formula  symmetry  system  functional  remark  result  experimental value
ordered PbS₀.₂₅Se₀.₇₅  Pmmm  -  r2SCAN meta-GGA  doubtful  m_e* 0.16 m_e  -
rock-salt PbTe  Fm-3m  -  MS2  -  cell volume per atom 33.4 Å³/atom  volume = 33.61 Å³/atom (298 K, diffraction)
ordered PbS₀.₇₅Se₀.₂₅  I4/mmm  -  DFT (PBE)  doubtful: the gap is so narrow that the bands may be inverted  hole conductivity effective mass (directional harmonic mean) 0.100 m_e  -
Cd₄Se₃Te₃Zn₂  Cm  -3.6% [010] uniaxial strain, lateral dimensions fixed  DFT (PBE)  doubtful  E_strain 9.080 meV atom⁻¹  -
NV  Fm-3m  -  DFT (PBEsol)  -  Hill-averaged Poisson ratio 0.284; polycrystalline P-wave velocity 9.519 km s⁻¹; transverse acoustic velocity v_T in polycrystalline form 5.231 km s⁻¹; Debye temperature Θ_D from the average sound velocity 852.5 K  Debye temperature = 527 K (NaCl type, 298 K, diffraction, X-ray Debye-Waller factors); NV (Fm-3m): Poisson's ratio = 0.256 (film, VRH average of measured elastic constants)
HgSeTe₃Zn₃  R3m  -  revTPSS  doubtful: it includes the strain energy of another functional's geometry  formation energy -0.30 eV atom⁻¹  -
ordered Si₀.₇₅Ge₀.₂₅O₂  Cm  -  DFT (PBEsol)  -  ρ_calc 4.327 g/cm3; mean nearest-neighbour distance 1.776 Å; cell parameter a 9.346 Å; lattice constant b 3.555 Å; cell parameter along the c axis 7.109 Å; β (conventional cell) 112.2 deg  -
BrCsI₂Sn  P4/mmm  (001) plane strained biaxially by +2.4%  r2SCAN meta-GGA  -  average in-plane stress (σ_xx + σ_yy)/2 (tensile > 0) 0.959 GPa  -
trigonal Te  -  -  DFT (PBE)  -  cell volume per atom 35.0 Å³/atom  volume = 33.99 Å³/atom (diffraction)
CoNi₂Si  Fm-3m  -  DFT (PBEsol)  -  cell volume per atom 10.5 Å³/atom  -
NiS  R3m  at the lattice parameters of NiSe  DFT-LDA  -  average DOS within approximately ±0.2 eV of the Fermi level 0.605 states/eV per atom  -
ordered ZnS₀.₅Se₀.₅  P3m1  (0001) plane strained biaxially by -1.6%  DFT-LDA  -  m_e* 0.13 m_e  -
MgO₂Sn  P4mm  under 2 GPa  PBEsol+D3  -  hole conductivity effective mass (directional harmonic mean) 0.856 m_e  -
rhombohedral I₃Sb  R-3  under biaxial strain of +3% in the (0001) plane, other dimensions fixed  DFT-LDA  -  theoretical smallest direct gap 1.909 eV  unstrained I3Sb (R-3): band gap = 2.2 eV
Ru₅TiW₄  P4/mmm  (001) plane strained biaxially by +2.4%  DFT (PBEsol)  -  average DOS within approximately ±0.2 eV of the Fermi level 0.878 states/eV per atom; average in-plane stress (σ_xx + σ_yy)/2 (tensile > 0) 9.453 GPa  -
wurtzite AlN  P6₃mc  +2% [0001] uniaxial strain, lateral dimensions fixed  MEAM (force field)  -  lowest zone-center optical phonon frequency (negative if imaginary) 183.3 cm^-1  -
C₄Ta₂TiV₅  P3m1  (0001) plane strained biaxially by -4.5%  DFT (PBEsol)  -  average DOS within approximately ±0.4 eV of the Fermi level 0.566 states/eV per atom; E_strain 85.15 meV atom⁻¹; average in-plane stress (σ_xx + σ_yy)/2 (tensile > 0) -27.96 GPa  -
trigonal Se  -  (10-10) plane strained biaxially by +0.8%  r²SCAN+D4  -  cell volume per atom 27.4 Å³/atom  unstrained Se (P3121): volume = 26.10 Å³/atom (diffraction)
ordered ZnS₀.₂₅Se₀.₇₅  Pmm2  -  rev-vdW-DF2  -  longest Se–neighbour distance in the first coordination sphere 2.626 Å  -
cubic SrTiO3  Pm-3m  -  DFT (PBE)  -  isotropic shear modulus μ (Hill approximation) 108.7 GPa; isotropic Young's modulus in the Voigt–Reuss–Hill (VRH) scheme 268.6 GPa; C11 312.9 GPa; C12 97.95 GPa; C44 109.5 GPa  shear modulus = 117 GPa (cubic perovskite), Young's modulus = 267 GPa, C11 = 318.1 GPa (single crystal, 293 K, ultrasonic), C12 = 100.64 GPa (cubic, single crystal, 298 K), C44 = 123.6 GPa (single crystal, 293 K, ultrasonic)
YAlO3  R32  -3% uniaxial strain along [0001], other dimensions held  SCAN  -  theoretical smallest direct gap 4.737 eV  -
ordered Ge₀.₂₅Si₀.₇₅  R3m  (0001) plane strained biaxially by +4.5%  DFT (PBE)  -  cell volume per atom 22.9 Å³/atom  -
Si2N2O  Cmc21  +2% uniaxial strain along [100]  PET-MAD-S 1.6+D3(BJ) (machine-learned potential)  -  E_strain 4.066 meV atom⁻¹; σ_uniaxial (tensile > 0) 5.582 GPa  -
β-InSe  P63/mmc  -  PBEsol+D3(BJ)  -  isotropic shear modulus μ (Hill approximation) 18.58 GPa; isotropic Young's modulus in the Voigt–Reuss–Hill (VRH) scheme 48.15 GPa; structural energy difference relative to the P-6m2 form 3.72 meV atom⁻¹  -
orthorhombic GeNi  Pnma  +1.6% strain applied along the [100] axis  CHGNet 0.3.0 (machine-learned potential)  -  cell volume per atom 13.7 Å³/atom  unstrained GeNi (Pnma): volume = 13.40 Å³/atom (diffraction)
MgO₇Zn₆  Cm  (001) plane strained biaxially by +0.5%  DFT (PBE)  -  longest O–neighbour distance in the first coordination sphere 2.012 Å; strain perpendicular to the (001) plane -0.624 %  -
B₂Ba₂HgO₆  R-3m  under 2.5 GPa  DFT (PBE)  -  relative change in volume ΔV/V_0 -3.239 %  -
Co₃Fe₄Ni  Cmmm  (001) plane strained biaxially by -1%  DFT (PBEsol)  -  total magnetic moment per atom 2.07 μB per atom  -
FeMn₂Na₃O₆  P-1  -  PBE+U  -  maximum atom-resolved spin moment 4.270 μ_B  -
ordered Ga₀.₅Al₀.₅N  P4/mmm  -  PET-MAD-S 1.6+D3(BJ) (machine-learned potential)  -  formation energy -0.90 eV atom⁻¹  -
HfN₃TiZr  P3m1  -  DFT (PBEsol)  -  average DOS within approximately ±0.2 eV of the Fermi level 0.338 states/eV per atom  -
GeO₆Ti₂Zn  R3  -  DFT (PBE)  -  lowest zone-center optical phonon frequency (negative if imaginary) 72.86 cm^-1  -